Simulation summary

| Formula | Space group | System | Theory | Remark | Highest zone-center phonon frequency [cm-1] | lab value |
|---|---|---|---|---|---|---|
| Rh5Sn | Cmmm | - | PET-OMAD-S (machine-learned potential) | without LO-TO splitting | 224 | - |
| AuSn2 | R-3m | under +2.25% shear between [11-20] and [0001] | DFT (PBEsol) | without LO-TO splitting | 113 | - |
| InO4Ta | Cmmm | under +4.5% shear between [010] and [100] | r2SCAN meta-GGA | without LO-TO splitting | 810 | unstrained InO4Ta (P2/c): highest zone-centre phonon = 829 cm⁻¹ (powder, Raman scattering) |
| B2GeMgN4 | I-42m | +2.4% uniaxial deformation along [100] | DFT (PBEsol) | without LO-TO splitting | 914 | - |
| CSiSn | Imm2 | biaxially strained by +2.4% in the (001) plane, cell otherwise fixed | CHGNet 0.3.0 (machine-learned potential) | without LO-TO splitting | 523 | - |
| Al3N2P | P3m1 | under +3% shear between [0001] and [11-20] | DFT (PBEsol) | without LO-TO splitting | 745 | - |
| HgO2Sr | P63/mmc | - | DFT (PBEsol) | without LO-TO splitting | 717 | - |
| CoCuMo | P4/nmm | - | EAM (force field) | without LO-TO splitting | 233 | - |
| Ni2CuAl3 | Cmmm | - | HISS | without LO-TO splitting | 346 | - |
| Ag4LaY | F-43m | - | HSE06 hybrid DFT | without LO-TO splitting | 175 | - |
| SbTe | I4/mmm | - | r2SCAN meta-GGA | without LO-TO splitting | 138 | - |
| CuAu-ordered AlCuS2 | - | - | DFT (PBEsol) | without LO-TO splitting | 450 | AlCuS2 (I-42d): highest zone-centre phonon = 446 cm⁻¹ (single crystal, 300 K, Raman scattering) |
| C2GaO6Rb | R-3 | constrained to the RbAlC2O6 lattice | r2SCAN+D3(BJ) | without LO-TO splitting | 1443 | - |
| YMoPb | P4/nmm | - | DFT (PBEsol) | without LO-TO splitting | 218 | - |
| BiBr6CsSr | P312 | - | r2SCAN meta-GGA | without LO-TO splitting | 159 | - |
| La4Sc | R-3m | under 0.5 GPa | DFT (PBEsol) | without LO-TO splitting | 152 | - |